Calculated properties

| compound | space group | system | functional | calculated lowest direct band-gap energy E_dir [eV] | experiment |
|---|---|---|---|---|---|
| monoclinic ordered WS1.25Se0.75 | Pm | - | GFN1-xTB (tight binding) | 1.450 | - |
| rutile tin dioxide | P4_2/mnm | ε_biax = +3% in the (001) plane | HSE06@PBE | 2.692 | unstrained SnO2 (rutile, P42/mnm): band gap = 3.8 eV (powder, UV-vis-NIR diffuse reflectance) |
| tetragonal zinc indium selenide | I-4 | ε_biax = -2% in the (001) plane | DFT (PBE) | 0.931 | unstrained ZnIn2Se4 (thiogallate, I-4): smallest direct gap = 1.82 eV (300 K, optical) |
| monoclinic O5TiW | Pm | (001) plane strained biaxially by +2%, remaining dimensions unchanged | r2SCAN meta-GGA | 1.841 | - |
| zinc-blende ZnS | F-43m | - | rVV10 | 1.766 | band gap = 3.67 eV (sphalerite) |
| MoSSe | - | atomically thin sheet | PBE0@PBE | 2.941 | - |
| Cs4MgAs2Cl12 | R-3m | +1% biaxial strain in the (10-10) plane, other dimensions held | HSE06@PBE | 4.194 | - |
| monoclinic GaInTe4Zn | C2 | (001) plane strained biaxially by +3%, remaining dimensions unchanged | HSE06@PBE | 1.361 | - |
| cubic ZrO2 | Fm-3m | at 4 GPa | DFT (PBEsol) | 3.806 | ZrO2 (monoclinic, P21/c) at ambient pressure: smallest direct gap = 5.3 eV (electron energy loss spectroscopy) |
| tetragonal ordered W0.5Mo0.5O3 | P4/mmm | under an applied pressure of 16 GPa | r2SCAN meta-GGA | 0.653 | - |
| cubic barium zirconate | Pm-3m | under uniaxial strain of +2.25% in the [001] direction | HSE06@PBE | 5.197 | unstrained BaZrO3 (cubic perovskite, Pm-3m): smallest direct gap = 4.86 eV (UV-visible transmittance) |
| rhombohedral Be4CdS3Se2 | R3m | - | DFT (PBEsol) | 2.058 | - |
| YScSi2O7 | C2 | +2% biaxial strain in the (001) plane | HSE06 hybrid DFT | 6.449 | - |
| orthorhombic ordered Ga0.8Al0.2P | Imm2 | ε_biax = -3.6% in the (001) plane | GLLB-SC | 2.552 | - |
| monoclinic ordered PbS0.5Se0.25Te0.25 | Pm | - | LDA (VWN) | 0.330 | - |
| Pb2SeTe | R-3m | - | PBE0 | 1.433 | PbSe0.5Te0.5 (alloy, Fm-3m): band gap = 0.3 eV (300 K, optical gap) |
| tetragonal AlBP2 | P-4m2 | - | revPBE | 0.902 | - |
| rutile (titanium dioxide) | - | ε_biax = -0.75% in the (001) plane | GW (G0W0 from PBE) | 3.272 | unstrained TiO2 (rutile, P42/mnm): smallest direct gap = 3.2 eV |
| monoclinic AuLiS2 | C2/c | - | HSE06@PBE | 1.474 | - |
| tetragonal Al2O6SrZr | P4/mmm | - | HSE06@PBE | 4.308 | - |
| trigonal cesium hexafluorotitanate | P-3m1 | ε_biax = +0.75% in the (0001) plane | WC | 5.037 | - |
| tetragonal KMgP | P4/nmm | - | HSE06@PBE | 2.632 | - |
| tetragonal SSe2Zn3 | I-4m2 | under uniaxial strain of -1% in the [001] direction | PBE0@PBE | 3.350 | - |
| alpha-CsCl | Pm-3m | - | GW (G0W0 from PBE) | 7.662 | band gap = 8.1 eV |